Simulation summary

Q: What does LAK give for Mo1 N1 Zr2 (Immm)?
A: The computed band-gap energy is 0.0 eV.

Q: What does HSE06 give for Rh1 Ti2 (Fd-3m)?
A: The computed band-gap energy is 0.0 eV.
Experimentally, Rh1 Ti2 (phase not stated) has a band gap of 0 eV (a metal, no gap).

Q: What does LDA give for Ca2O2Br2Cl (Cm)?
A: The E_f is -2.1 eV/atom.

Q: What does rVV10 give for Ca1 Cl1 O1 (C2/m) (remark: without LO-TO splitting)?
A: The highest Γ-point phonon frequency is 816 cm-1.

Q: What does MACE-MPA-0 (machine-learned potential) give for Fe6 Ge2 Si1 (P-62m)?
A: The Voigt–Reuss–Hill shear modulus is 48.83 GPa, the Hill Young's modulus EH is 133.0 GPa, the stiffness matrix element C11 is 232.7 GPa, the stiffness matrix element C12 is 129.8 GPa, the stiffness matrix element C13 is 143.0 GPa and the stiffness matrix element C33 is 171.1 GPa.

Task: estimate the r²SCAN result for Cs1 H1 S1 (P2_1/m).
Answer: frequency of the lowest Γ-point optical mode (negative values denote imaginary frequencies) 21.88 cm-1, mean high-frequency relative permittivity 2.689 and mean long-wavelength refractive index 1.640

Q: What does r2SCAN+D3(BJ)-ATM give for Au1 Bi1 Cs1 Rb1 (Ama2) (remark: doubtful)?
A: The mean high-frequency relative permittivity is 7.254 and the mean long-wavelength refractive index is 2.693.

Q: What does PBEsol give for N6 Nb5 Ti1 (R32)?
A: The mean density of states in a window of roughly ±0.4 eV centred on EF is 0.324 states/eV per atom, the Voigt–Reuss–Hill shear modulus is 208.9 GPa, the Hill Young's modulus EH is 516.4 GPa, the stiffness matrix element C11 is 568.5 GPa, the stiffness matrix element C12 is 225.6 GPa and the stiffness matrix element C13 is 138.5 GPa.

Task: estimate the PET-OMAD-S (machine-learned potential) result for S2 Zr1 (C2/m).
Answer: Voigt–Reuss–Hill shear modulus 31.83 GPa, Hill Young's modulus EH 79.51 GPa, Poisson's ratio (Voigt–Reuss–Hill average) 0.249, longitudinal acoustic velocity (polycrystalline average) 4.944 km/s, transverse sound velocity vt of the polycrystalline aggregate 2.858 km/s and elastic-constant Debye temperature TD 336.8 K

Q: What does PBEsol give for Al1 Rb1 Si1 (P-6m2)?
A: The frequency of the lowest Γ-point optical mode (negative values denote imaginary frequencies) is 80.54 cm-1.

Task: estimate the HSE06+D3(BJ) result for TiPt2Se4Te2 (P-3m1) (+2% uniaxial strain along [11-20], other dimensions held).
Answer: computed band-gap energy 0.0 eV

Task: estimate the PBEsol result for O1 Zn1 (R3m).
Answer: volume per atom 12 Å^3/atom
In experiments on O1 Zn1 (P63mc), the volume is 11.90 Å³/atom (298 K, diffraction).